Simulation summary

K2RbIF8 [No. 119] by r²SCAN => atomic volume 17.4 A^3/atom
BeZnTe2 [No. 8] by r²SCAN+rVV10 => atomic volume 25.2 A^3/atom
InPt2Sr2 [No. 71] by r²SCAN => atomic volume 25.2 A^3/atom [experiment: InPt2Sr2 (C2/c): volume 24.86 Å³/atom (diffraction)]
Pt2MnGe [Cmcm] by r²SCAN => atomic volume 15.7 A^3/atom